Simulation summary

Li8Cu (I4/mmm)
functional: DFT-r2SCAN
lattice constant a: 8.759 Å
density: 1.245 g/cm³
mean distance to the nearest neighbour: 2.766 Å
shortest distance from Cu to its first shell of neighbours: 2.807 Å

Ca<sub>3</sub>SiO (No. 74), uniaxial [100] strain of +1%
functional: DFT-HSE06
lattice constant a: 6.720 Å
lattice constant b: 9.398 Å
lattice constant c: 6.666 Å
density: 2.592 g/cm³
mean distance to the nearest neighbour: 2.513 Å
shortest distance from Si to its first shell of neighbours: 3.097 Å
measured: Ca3SiO (Imma): a = 6.668, b = 9.43, c = 6.668 Å (single crystal, 295 K, single-crystal XRD, on the paper's own axes)

In<sub>2</sub>SeS (No. 164)
functional: r2SCAN+D3(BJ)
lattice constant a: 3.947 Å
lattice constant c: 16.61 Å
density: 5.049 g/cm³
mean distance to the nearest neighbour: 2.583 Å

MgPbSSe (No. 160), uniaxial [0001] strain of +1.2%
functional: DFT-PBEsol
lattice constant a: 3.968 Å
lattice constant c: 20.23 Å
density: 6.185 g/cm³
mean distance to the nearest neighbour: 2.763 Å
shortest distance from Pb to its first shell of neighbours: 2.987 Å
longest distance from Pb to its first shell of neighbours: 3.000 Å

C4H7BrINS2 (Cc), at 3 GPa
functional: r2SCAN+D3(BJ)
lattice constant a: 14.43 Å
lattice constant b: 5.705 Å
lattice constant c: 11.35 Å
density: 2.931 g/cm³
mean distance to the nearest neighbour: 1.380 Å
shortest distance from H to its first shell of neighbours: 1.081 Å
measured: C4H7BrINS2 (Cc): a = 15.687, b = 5.807, c = 12.675 Å (293 K, X-ray diffraction, on the paper's own axes)

Cs<sub>4</sub>Rb<sub>4</sub>ZnHgBi<sub>4</sub> (No. 12)
functional: DFT-HSE06
lattice constant a: 21.56 Å
lattice constant b: 6.477 Å
lattice constant c: 11.23 Å
density: 4.252 g/cm³
mean distance to the nearest neighbour: 3.379 Å
β of the conventional cell: 100.1 °

NbI<sub>5</sub> (No. 2), pressure: 4 GPa
functional: r2SCAN+D3(BJ)
lattice constant a: 6.648 Å
lattice constant b: 7.235 Å
lattice constant c: 9.853 Å
density: 6.131 g/cm³
mean distance to the nearest neighbour: 2.688 Å
shortest distance from Nb to its first shell of neighbours: 2.622 Å
measured: NbI5 (P-1): a = 7.591, b = 10.322, c = 6.977 Å (X-ray diffraction, on the paper's own axes); NbI5 (phase not stated) at ambient pressure: density = 5.32 g/cm³

B5PAs3Sb (R3m), +1% biaxial strain in the (10-10) plane
functional: DFT-HSE06
lattice constant a: 3.409 Å
lattice constant c: 42.21 Å
density: 5.029 g/cm³
mean distance to the nearest neighbour: 2.059 Å
shortest distance from As to its first shell of neighbours: 2.053 Å
longest distance from As to its first shell of neighbours: 2.099 Å

ZrTa<sub>2</sub>Fe<sub>3</sub> (No. 123), magnetic ordering: ferromagnetic
functional: DFT-r2SCAN
lattice constant a: 3.087 Å
lattice constant c: 9.416 Å
density: 11.48 g/cm³
mean distance to the nearest neighbour: 2.651 Å

In<sub>3</sub>Al<sub>2</sub>N<sub>3</sub>P<sub>2</sub> (No. 8)
functional: DFT-r2SCAN
lattice constant a: 18.57 Å
lattice constant b: 3.609 Å
lattice constant c: 5.136 Å
density: 4.995 g/cm³
mean distance to the nearest neighbour: 2.091 Å
β of the conventional cell: 104.0 °

Zr<sub>3</sub>TiCo<sub>4</sub>Ge<sub>4</sub> (No. 6), uniaxial [100] strain of +1.6%
functional: DFT-r2SCAN
lattice constant a: 6.575 Å
lattice constant b: 3.877 Å
lattice constant c: 7.081 Å
density: 7.801 g/cm³
mean distance to the nearest neighbour: 2.476 Å
shortest distance from Zr to its first shell of neighbours: 2.682 Å

HfZr<sub>2</sub>Ag (No. 123), (110) biaxial strain, ε = -2%
functional: DFT-r2SCAN
lattice constant a: 3.190 Å
lattice constant c: 8.251 Å
density: 9.280 g/cm³
mean distance to the nearest neighbour: 2.996 Å
shortest distance from Ag to its first shell of neighbours: 2.971 Å
longest distance from Ag to its first shell of neighbours: 3.190 Å

BaSrRhGe (No. 160)
functional: DFT-r2SCAN
lattice constant a: 4.345 Å
lattice constant c: 25.88 Å
density: 4.717 g/cm³
mean distance to the nearest neighbour: 2.886 Å
shortest distance from Ge to its first shell of neighbours: 2.509 Å
longest distance from Ge to its first shell of neighbours: 2.509 Å

Al<sub>4</sub>NAs<sub>3</sub> (No. 38), pressure: 6 GPa
functional: DFT-r2SCAN
lattice constant a: 3.693 Å
lattice constant b: 7.475 Å
lattice constant c: 10.45 Å
density: 3.992 g/cm³
mean distance to the nearest neighbour: 2.151 Å
shortest distance from Al to its first shell of neighbours: 1.943 Å

TiAlB<sub>4</sub> (No. 191), (11-20) biaxial strain, ε = -3%
functional: DFT-r2SCAN
lattice constant a: 2.939 Å
lattice constant c: 12.67 Å
density: 4.065 g/cm³
mean distance to the nearest neighbour: 1.886 Å
shortest distance from B to its first shell of neighbours: 1.688 Å
longest distance from B to its first shell of neighbours: 1.724 Å

HfSe<sub>3</sub> (No. 63)
functional: HSE06+D3
lattice constant a: 5.365 Å
lattice constant b: 19.33 Å
lattice constant c: 3.710 Å
density: 7.172 g/cm³
mean distance to the nearest neighbour: 2.520 Å
shortest distance from Hf to its first shell of neighbours: 2.696 Å